Simulation summary

In the lab, unstrained Fe3Sn (P63/mmc) shows an ordered moment of 2.27 μB (single crystal, for Fe, 2 K, SQUID saturation magnetisation per Fe). When Fe3Sn (space group P63/mmc) (+1% uniaxial strain along [1-100]) is calculated with AM05, the electronic DOS in a window of about ±0.2 eV centered on the Fermi energy is 0.682 states/eV per atom, the DOS spin polarization near E_F is -9.15 % and the highest spin magnetic moment among all atomic sites is 2.224 μ_B. When Co (P63/mmc) is measured, the shear modulus is 75 GPa, the Young's modulus is 206 GPa (hcp), the C11 is 307 GPa (hcp) and the C12 is 165 GPa (hcp, single crystal, 298 K, adiabatic). We ran PBEsol on hcp Co (space group No. 194) and found that its electronic DOS in a window of about ±0.2 eV centered on the Fermi energy is 0.851 states/eV per atom, its DOS spin polarization near E_F is -62.50 %, its G_VRH is 120.1 GPa, its Young's modulus E in the Hill approximation is 309.9 GPa, its C11 is 412.9 GPa and its C12 is 195.0 GPa. When the Y-Ir compound Y3Ir (space group No. 63) (pressurized to 4 GPa) is calculated with LDA, the electronic DOS in a window of about ±0.2 eV centered on the Fermi energy is 1.115 states/eV per atom. We ran LDA+SOC on the Ta-Co-Al compound TaCo4Al3 (space group No. 123) and found that its electronic DOS in a window of about ±0.2 eV centered on the Fermi energy is 0.429 states/eV per atom. We ran r2SCAN on the zirconium tungsten nitride Zr4WN4 (space group No. 87) and found that its electronic DOS in a window of about ±0.2 eV centered on the Fermi energy is 0.190 states/eV per atom. When Ag4MoTe4 (space group I-42m) is calculated with PBEsol, the electronic DOS in a window of about ±0.2 eV centered on the Fermi energy is 0.416 states/eV per atom, the DOS spin polarization near E_F is 94.74 % and the highest spin magnetic moment among all atomic sites is 1.589 μ_B. When the Ti-Co compound TiCo5 (space group No. 8) ((010) biaxial strain, ε = +0.75%) is calculated with r2SCAN (remark: doubtful), the electronic DOS in a window of about ±0.2 eV centered on the Fermi energy is 0.915 states/eV per atom, the DOS spin polarization near E_F is -42.00 % and the highest spin magnetic moment among all atomic sites is 1.670 μ_B. We ran HSE06 on the Ca-Cd-Sn compound Ca5Cd4Sn (space group No. 123) (lattice fixed to that of Ca5In4Sn) and found that its electronic DOS in a window of about ±0.2 eV centered on the Fermi energy is 0.522 states/eV per atom. When the lanthanum yttrium bismuth telluride La2YBiTe2 (space group No. 44) (uniaxial [001] strain of -1.2%) is calculated with r2SCAN+SOC, the electronic DOS in a window of about ±0.2 eV centered on the Fermi energy is 0.546 states/eV per atom. When the Co-Ga compound Co7Ga (space group No. 139) is calculated with rMS-RPBEl, the electronic DOS in a window of about ±0.2 eV centered on the Fermi energy is 0.628 states/eV per atom, the DOS spin polarization near E_F is -45.20 % and the highest spin magnetic moment among all atomic sites is 1.758 μ_B. We ran OFR2 on the Hf-Sc-Pt-Ag compound HfSc2Pt2Ag3 (space group No. 38) (pressurized to 5 GPa) and found that its electronic DOS in a window of about ±0.2 eV centered on the Fermi energy is 0.549 states/eV per atom. When La2TiN2Te2 (space group No. 139) (lattice fixed to that of La2TiN2Se2) is calculated with r2SCAN, the electronic DOS in a window of about ±0.2 eV centered on the Fermi energy is 0.041 states/eV per atom. We ran revTPSS on the yttrium titanium iridium silicide Y2TiIrSi2 (space group No. 115) and found that its electronic DOS in a window of about ±0.2 eV centered on the Fermi energy is 0.847 states/eV per atom, its DOS spin polarization near E_F is -1.50 % and its highest spin magnetic moment among all atomic sites is 0.224 μ_B. We ran HISS on the Ta-Fe-Cu compound Ta2FeCu (space group No. 123) (lattice fixed to that of Hf2FeCu) and found that its electronic DOS in a window of about ±0.2 eV centered on the Fermi energy is 0.565 states/eV per atom, its DOS spin polarization near E_F is -17.01 % and its highest spin magnetic moment among all atomic sites is 3.181 μ_B. We ran r2SCAN on the Ag-Cu-Sn compound AgCu3Sn3 (space group No. 107) and found that its electronic DOS in a window of about ±0.2 eV centered on the Fermi energy is 0.362 states/eV per atom. We ran GW (G0W0 from PBE) on cubic MoC and found that its electronic DOS in a window of about ±0.2 eV centered on the Fermi energy is 0.623 states/eV per atom and its average band velocity magnitude at E_F is 5.973 10⁵ m/s. We ran LDA on Mn5Fe3 (space group Cmmm) and found that its electronic DOS in a window of about ±0.2 eV centered on the Fermi energy is 1.491 states/eV per atom and its highest spin magnetic moment among all atomic sites is 0.000 μ_B. In the lab, CoNi (alloy, Fm-3m) shows an ordered moment of 1.8 μB (for Co, neutron diffuse scattering). When the Co-Ni compound CoNi (space group No. 129) is calculated with HISS, the electronic DOS in a window of about ±0.2 eV centered on the Fermi energy is 0.314 states/eV per atom, the DOS spin polarization near E_F is -44.48 % and the highest spin magnetic moment among all atomic sites is 2.010 μ_B. When Nb5Au3 (space group P4/mmm) is calculated with r2SCAN, the electronic DOS in a window of about ±0.2 eV centered on the Fermi energy is 0.678 states/eV per atom, the C11 is 266.6 GPa, the C12 is 126.4 GPa, the C13 is 156.1 GPa, the C33 is 283.5 GPa and the C44 is 80.16 GPa. When SnGe4C (space group No. 156) is calculated with PBEsol, the electronic DOS in a window of about ±0.2 eV centered on the Fermi energy is 0.191 states/eV per atom. When FePd3Ni4 (space group I4/mmm) is calculated with optB88-vdW, the electronic DOS in a window of about ±0.2 eV centered on the Fermi energy is 0.985 states/eV per atom, the DOS spin polarization near E_F is -59.95 % and the highest spin magnetic moment among all atomic sites is 2.929 μ_B. When the Ti-Ru-Au compound Ti4RuAu (space group No. 123) is calculated with AM05, the electronic DOS in a window of about ±0.2 eV centered on the Fermi energy is 0.639 states/eV per atom. When Mg2Pd5P2 (space group P4/mmm) is calculated with r2SCAN+rVV10, the electronic DOS in a window of about ±0.2 eV centered on the Fermi energy is 0.204 states/eV per atom. We ran MS1 on the Sr-Y-Zn-Ga compound SrYZn2Ga2 (space group No. 164) and found that its electronic DOS in a window of about ±0.2 eV centered on the Fermi energy is 0.386 states/eV per atom.